[HSE06@PBE] Ga₅P₂As₃ (Cm): calculated minimum vertical band gap = 1.809 eV; vs expt.: GaAs0.6P0.4 (alloy, F-43m): band gap 1.91 eV (300 K)
[GW (G0W0 from PBE)] ZnCdSn₂O₆ (R3): calculated minimum vertical band gap = 2.328 eV
[HSE06@PBE] tetragonal zirconia, -4.5% biaxial strain in the (100) plane, other dimensions held: calculated minimum vertical band gap = 6.164 eV; vs expt.: ZrO2 (tetragonal, P42/nmc): smallest direct gap 5.87 eV (film, nanostructure, 5 nm layers in Al2O3 nanolaminate, Al2O3 absorption subtracted, optical transmission and reflection)
[LDA] InGaAlAs₃ (Imm2), on the lattice of InGaAlP3: calculated minimum vertical band gap = 1.245 eV
[TPSS] InAl₃O₆ (Cm): calculated minimum vertical band gap = 2.650 eV
[HSEsol] titanium orthosilicate (TiSiO₄) (C2), +3% uniaxial strain along [001]: calculated minimum vertical band gap = 5.273 eV
[PBE+D3] Ga4Al3As7 (Cm), +2.4% biaxial strain in the (100) plane, other dimensions held: calculated minimum vertical band gap = 0.865 eV
[HSE06@PBE] KNaZn₂F₆ (Fm3̄m), +1.5% uniaxial strain along [001]: calculated minimum vertical band gap = 5.818 eV
[HSE06@PBE] potassium hexafluorotantalate (KTaF₆) (P4₂/mcm), on the lattice of KBiF6: calculated minimum vertical band gap = 8.979 eV
[PBE] ScTaO4 (Cmmm): calculated minimum vertical band gap = 2.558 eV
[GW (G0W0 from PBE)] YScSi2O7 (C2), +1.8% shear strain between [010] and [100]: calculated minimum vertical band gap = 7.617 eV
[GW (G0W0 from PBE)] Al₂PAs (R3m), +3.6% biaxial strain in the (0001) plane, other dimensions held: calculated minimum vertical band gap = 2.445 eV
[HSE06@PBE] CaSnZr2O6 (P4/mmm), on the lattice of PbSnZr2O6: calculated minimum vertical band gap = 3.953 eV
[HSE06] Ge₂SnN₄ (R3m): calculated minimum vertical band gap = 2.278 eV
[HSE06@PBE] 1T-tin diselenide, -1% uniaxial strain along [1-100]: calculated minimum vertical band gap = 1.569 eV; vs expt.: unstrained SnSe2 (CdI2 type (C6), P-3m1): smallest direct gap 1.62 eV (direct transition, optical absorption)
[LDA (VWN)] cubic lead titanate (Pm3̄m): calculated minimum vertical band gap = 1.602 eV
[r2SCAN] NaInTe₂ (I4/mcm): calculated minimum vertical band gap = 1.161 eV
[HSE06] Ag₄TiSe₂S₂ (P4̄2₁m): calculated minimum vertical band gap = 2.432 eV
[revTPSS] bismuth telluride (Bi₂Te₃), 2D sheet: calculated minimum vertical band gap = 1.378 eV
[PBE] Hf₂ZrGeO₈ (Pmm2): calculated minimum vertical band gap = 1.025 eV
[HSE06@PBE] Sr₂OBr₂ (Cmmm), on the lattice of Ba2OBr2: calculated minimum vertical band gap = 4.291 eV
[PBE] ZnSiO3 (Ibam), +1.5% uniaxial strain along [100]: calculated minimum vertical band gap = 3.666 eV
[GLLB-SC] wurtzite GaN (P63mc), +1% uniaxial strain along [11-20], other dimensions held: calculated minimum vertical band gap = 2.800 eV; vs expt.: unstrained GaN (2H, P63mc): band gap 3.4 eV
[LDA] AlB5N6 (P-6m2): calculated minimum vertical band gap = 3.556 eV
[GW (G0W0 from PBE)] AgLiTa₂O₆ (Cmmm): calculated minimum vertical band gap = 2.972 eV
[HSE06@PBE] Al₃BN₄ (Pm), at 2 GPa: calculated minimum vertical band gap = 5.605 eV
[HSE06@PBE] K2TeOF4 (Cmcm), at 5 GPa: calculated minimum vertical band gap = 6.473 eV
[HSE06] rubidium hexafluoroarsenate (RbAsF₆) (R3̄): calculated minimum vertical band gap = 7.691 eV
[r²SCAN+SOC] Hg2ZnTe3 (C2), +1% uniaxial strain along [100], other dimensions held: calculated minimum vertical band gap = 1.183 eV
[r2SCAN] CdZn5S6 (P3m1), +3% biaxial strain in the (0001) plane: calculated minimum vertical band gap = 2.215 eV
[mBJ] NaLiSb₂Se₄ (Pmm2), -1% uniaxial strain along [001] (remark: doubtful: the run may have ended in a false, metastable or unconverged electronic or spin state): calculated minimum vertical band gap = 0.477 eV
[HSE06@PBE] Sn2SSe3 (P-3m1), +2% uniaxial strain along [1-100], other dimensions held: calculated minimum vertical band gap = 1.490 eV